Computed values

Q: What does PBE+D3(BJ) give for a neutral vacancy on the Pt sublattice (next to 4 S and 2 Se) in Pt$_3$S$_2$Se$_4$ (C2/m, #12) (27 atoms/cell)?
A: The mean outward shift of the defect site's first shell of neighbours is 0.058 Å and the largest shift of a host atom is 0.273 Å.

Q: What does DFT (r2SCAN) give for gallium arsenide (GaAs) (Cmc2$_1$, #36) (+1% biaxial strain in the (10-10) plane)?
A: The theoretical widest gap near the Fermi level is 0.805 eV and the theoretical gap between filled and empty levels is 0.805 eV.
Experiment gives unstrained GaAs (zincblende, F-43m) a band gap of 1.42 eV (300 K, spectroscopic ellipsometry).

Task: estimate the DFT (LDA) result for AuCrO2 (C2/m).
Answer: largest spin moment on one atom 2.136 μB

Task: estimate the PET-OMat-S (machine-learned potential) result for InKTe$_2$(101) surface (I4/mcm, #140) (film 8.5 angstroms in thickness).
Answer: surface energy 0.27 J/m2

Task: estimate the optB86b-vdW result for WSiC$_2$(11-20) surface (P3m1, #156) (film 4.6 angstroms in thickness).
Answer: density of states within about 0.2 eV of the Fermi level 0.432 states/eV per atom

Q: What does DFT (PBE) give for N incorporated on the C sublattice in a sheet of YCBr (dopant: N, 25%)?
A: The density of states within about 0.4 eV of the Fermi level is 0.197 states/eV per atom.

Task: estimate the DFT (PBEsol) result for Mo$_2$WC$_3$(010) surface (Cm, #8) (film 5.8 angstroms in thickness).
Answer: work function 4.47 eV

Q: What does DFT (r2SCAN) give for the (110) surface of chalcopyrite AgGaSe2 (I-42d) (4.2 Å film)?
A: The surface energy is 0.31 J/m2.